Computed values

| Formula | Space group | Case | Functional | Remark | Result | expt. |
|---|---|---|---|---|---|---|
| monoclinic AlCoLa | C2/m, monoclinic | - | DFT-PBEsol | - | density of states within about 0.2 eV of the Fermi level 0.695 states/eV per atom; resistivity times mean free path, ρλ (mean over directions) 18.70 10⁻¹⁶ Ω m² | - |
| GaAlN2 | Cm | - | DFT (LDA) | - | calculated band gap 3.12 eV | - |
| chalcopyrite-type SnZnSb2 | - | under biaxial strain of +1.2% in the (001) plane | optPBE-vdW | - | volume 33.6 Å³ per atom | - |
| orthorhombic RuTa5 | Cmmm, orthorhombic | - | optB88-vdW | - | volume 17.3 Å³ per atom | - |
| trigonal ordered KSe0.75S0.25 | P3m1, trigonal | - | AM05 | - | mean electron mass 0.50 electron masses | - |
| rhombohedral SnPb2Br6 | R-3m, rhombohedral | P = 2 GPa | hybrid DFT (HSE06) | - | calculated band gap 2.74 eV | - |
| triclinic GaSbSSe3 | P1, triclinic | - | PET-OMat-S+D3(BJ) (machine-learned potential) | - | energy of formation -0.25 eV per atom | - |
| orthorhombic Al2Ta | Cmcm, orthorhombic | - | DFT (r2SCAN) | - | energy of formation -0.29 eV per atom | - |
| tetragonal ZnCaSr2 | P4mm, tetragonal | - | MS-B86bl | - | calculated band gap 0.00 eV | - |
| baddeleyite TiO2 | - | +4.5% shear deformation between [100] and [010] | DFT (r2SCAN) | without LO-TO splitting | top optical phonon 804 cm⁻¹ | unstrained TiO2 (rutile, P42/mnm): highest zone-centre phonon 826 cm⁻¹ (Raman) |
| Hf2TaIr | P4/mmm | - | DFT-PBEsol | - | lowest optical phonon at the zone centre (negative if imaginary) 104.3 cm⁻¹ | - |
| ScBiO4 | C2/c | - | GW (G0W0@PBEsol) | - | calculated band gap 2.20 eV | - |
| tetragonal Al6CuAg | P4/mmm, tetragonal | - | EAM (force field) | - | bulk modulus 104 GPa | - |
| hexagonal Sn2Al3RhZr3 | P-62m, hexagonal | - | DFT-PBEsol | - | energy of formation -0.60 eV per atom | - |
| hexagonal Ag3Ti | P6_3/mmc, hexagonal | under biaxial strain of +2% in the (0001) plane | DFT-PBEsol | - | density of states within about 0.2 eV of the Fermi level 1.043 states/eV per atom; spin polarisation near the Fermi level 21.86 %; largest spin moment on one atom 0.683 μB; energy relative to the unstrained cell 8.001 meV/atom; mean in-plane stress, positive in tension 3.724 GPa | - |
| hexagonal Mn2CSb | P6_3/mmc, hexagonal | fixed Nb2CSb cell | DFT-PBEsol | - | density of states within about 0.2 eV of the Fermi level 0.459 states/eV per atom; spin polarisation near the Fermi level -12.81 %; largest spin moment on one atom 2.420 μB | - |
| hexagonal BiInO2 | P6_3/mmc, hexagonal | under biaxial strain of -1.2% in the (11-20) plane | DFT-PBEsol | - | density of states within about 0.2 eV of the Fermi level 0.145 states/eV per atom; energy relative to the unstrained cell 3.016 meV/atom; mean in-plane stress, positive in tension -2.426 GPa | - |
| monoclinic ordered AgBTe0.5Se1.5 | C2, monoclinic | - | DFT-PBEsol | - | energy of formation 0.01 eV per atom | - |
| rhombohedral Hg7Se6Te | R3m, rhombohedral | - | MACE-MPA-0 (machine-learned potential) | - | volume 32.0 Å³ per atom | - |
| monoclinic SeS2 | C2, monoclinic | ε_[010] = +1.5%, uniaxial | r2SCAN+D3(BJ) | - | volume 25.7 Å³ per atom | - |
| Bi4O7 | P-1 | - | DFT-PBEsol | without LO-TO splitting | top optical phonon 621 cm⁻¹ | - |
| orthorhombic AuPd4 | Immm, orthorhombic | under biaxial strain of +1% in the (010) plane | DFT (r2SCAN) | - | lattice constant a 2.835 Å; lattice constant b 3.851 Å; lattice constant c 14.17 Å; density 13.36 g/cm³; mean distance to the nearest neighbour 2.771 Å; shortest distance from Pd to its first shell of neighbours 2.759 Å | - |
| tetragonal ZnAg2F4 | I-4, tetragonal | - | DFT-PBEsol | - | mean electron mass 0.55 electron masses | - |
| CaZn3SeTe3 | R3m | - | hybrid DFT (HSE06) | - | calculated smallest direct gap 2.240 eV | - |